{"compound": "schafarzikite (FeSb₂O₄)", "method": "r2SCAN+U", "remark": "without LO-TO splitting", "top zone-centre optical mode [cm^-1]": 731, "experimental value": "highest zone-centre phonon = 709 cm⁻¹ (polarised Raman)"}
{"compound": "strontiofluorite (SrF₂)", "method": "r2SCAN+D3", "remark": "without LO-TO splitting", "top zone-centre optical mode [cm^-1]": 293, "experimental value": "highest zone-centre phonon = 383 cm⁻¹ (fluorite, 300 K)"}
{"compound": "rhombohedral BiFeO3", "space_group": "R3c", "method": "r²SCAN", "elastic stiffness c33 [GPa]": 152, "elastic stiffness c44 [GPa]": 32.7, "elastic stiffness c66 [GPa]": 51.1, "experimental value": "C44 = 40 GPa (by acoustic pump-probe spectroscopy, on a single crystal)"}
{"compound": "orthorhombic CdCs₂Ge₃Se₈", "space_group": "P2₁2₁2₁", "method": "BEEF-vdW", "theoretical smallest valence-to-conduction band separation at the same k-point [eV]": 1.50, "experimental value": "band gap = 2.49 eV (orthorhombic)"}
{"compound": "trigonal FeBr₂", "space_group": "P3̄m1", "method": "vdW-DF-cx", "theoretical bandgap energy [eV]": 0.00}
{"compound": "monoclinic Ga₂MgS₄", "space_group": "C2/c", "method": "RPBE", "volume per atom [Å^3/atom]": 22.8, "experimental value": "volume = 20.81 Å³/atom (diffraction)"}
{"compound": "monoclinic Pb₂RbCl₅", "space_group": "P2₁/c", "method": "r²SCAN", "volume per atom [Å^3/atom]": 28.7}
{"compound": "FeCr2O4", "space_group": "Fd-3m", "method": "revPBE", "volume per atom [Å^3/atom]": 10.8, "experimental value": "volume = 10.50 Å³/atom (diffraction)"}
{"compound": "cubic Rh₃Ce", "space_group": "Pm3̄m", "method": "optB88-vdW", "enthalpy of formation [eV per atom]": -0.64}
{"compound": "Heusler InTiNi₂", "method": "BEEF-vdW", "enthalpy of formation [eV per atom]": -0.33, "experimental value": "formation enthalpy = -114 kJ/mol (298 K, direct reaction calorimetry)"}
{"compound": "tetragonal InTlTe₂", "space_group": "I4/mcm", "method": "r²SCAN", "enthalpy of formation [eV per atom]": -0.50}
{"compound": "LiCaAlF6", "space_group": "P-31c", "method": "HSEsol", "elastic stiffness c33 [GPa]": 114, "elastic stiffness c44 [GPa]": 53.8, "elastic stiffness c66 [GPa]": 39.5}
{"compound": "Ti3AlC2", "space_group": "P63/mmc", "method": "PBE+D3", "volume per atom [Å^3/atom]": 12.3}
{"compound": "Co2MnGe", "space_group": "Fm-3m", "method": "OFR2", "enthalpy of formation [eV per atom]": -0.29, "experimental value": "formation enthalpy = -126.4 kJ/mol (powder, 298 K, high-temperature direct synthesis calorimetry)"}
{"compound": "ErVO4", "space_group": "I41/amd", "method": "rev-vdW-DF2", "enthalpy of formation [eV per atom]": -3.21}
{"compound": "α-MoO₃", "space_group": "Pnma", "method": "RPBE", "remark": "it relaxed far from the starting structure; the highest polar mode's", "frequency of the q = 0 transverse optical mode [cm^-1]": 1015}
{"compound": "orthorhombic VMgLiO₄", "space_group": "Cmcm", "method": "r2SCAN+rVV10", "theoretical smallest valence-to-conduction band separation at the same k-point [eV]": 3.94, "experimental value": "band gap = 3.43 eV (powder, UV-Vis diffuse reflectance)"}
{"compound": "monoclinic CsSbS₂", "space_group": "P2₁/c", "method": "HSEsol", "enthalpy of formation [eV per atom]": -0.81}
{"compound": "ScNi", "space_group": "Pm-3m", "method": "GGA-PBEsol", "enthalpy of formation [eV per atom]": -0.51, "experimental value": "formation enthalpy = -89.3 kJ/mol (give or take 0.024, by direct synthesis calorimetry)"}
{"compound": "AlB2-type ZrB₂", "method": "r2SCAN0", "volume per atom [Å^3/atom]": 10.2, "experimental value": "volume = 10.18 Å³/atom (diffraction)"}
{"compound": "tetragonal Cu₂SrO₂", "space_group": "I4₁/amd", "method": "BEEF-vdW", "volume per atom [Å^3/atom]": 15.6}
{"compound": "tetragonal AuHf₂", "space_group": "I4/mmm", "method": "PBE0", "enthalpy of formation [eV per atom]": -0.45}
{"compound": "orthorhombic MnEuO₃", "method": "revPBE+D3", "volume per atom [Å^3/atom]": 11.2, "experimental value": "volume = 11.67 Å³/atom (diffraction)"}
{"compound": "hexagonal Ni₃Ce₇", "space_group": "P6₃mc", "method": "vdW-DF-cx", "remark": "it relaxed far from the starting structure", "lattice parameter a [Å]": 9.339, "unit-cell parameter c [Å]": 5.882}
{"compound": "orthorhombic FeBaF₄", "space_group": "Cmc2₁", "method": "PBE0", "theoretical smallest valence-to-conduction band separation at the same k-point [eV]": 4.71}
{"compound": "W", "space_group": "Im-3m", "method": "RPBE", "K0 [GPa]": 295, "experimental value": "bulk modulus = 311 GPa (bcc)"}
{"compound": "AlB2-type MgB₂", "method": "MS2", "longitudinal sound velocity [km s⁻¹]": 10.9, "transverse sound velocity [km s⁻¹]": 6.81, "Debye temperature θD [K]": 1027, "experimental value": "Debye temperature = 1050 K (fitted between 20 and 50 K, from the heat capacity's T³ term, on a powder)"}
{"compound": "cubic SrGeO₃", "space_group": "Pm3̄m", "method": "r²SCAN", "total (electronic + ionic) dielectric constant": 19.6, "experimental value": "static permittivity = 100 (perovskite, approximate, powdered compact, capacitance at 100 kHz, decompressed high-pressure phase, far-IR reflectivity and capacitance)"}
{"compound": "pyrophanite (MnTiO3)", "space_group": "R-3", "method": "HSEsol", "remark": "the highest polar mode's", "frequency of the q = 0 transverse optical mode [cm^-1]": 708}
{"compound": "orthorhombic PtPr", "space_group": "Pnma", "method": "r2SCAN, corrected for spin-orbit coupling", "enthalpy of formation [eV per atom]": -1.19, "experimental value": "PtPr (Cmcm): formation enthalpy = -206.9 kJ/mol (298 K, high temperature calorimetry)"}
{"compound": "wurtzite CdS", "space_group": "P63mc", "system": "on the r2SCAN+rVV10 structure", "method": "an optimally tuned hybrid with spin-orbit coupling", "theoretical bandgap energy [eV]": 2.73, "experimental value": "band gap = 2.45 eV (298 K)"}
{"compound": "monoclinic K₂SiO₃", "space_group": "P2₁/c", "method": "BEEF-vdW", "volume per atom [Å^3/atom]": 17.7, "experimental value": "volume = 16.80 Å³/atom (diffraction)"}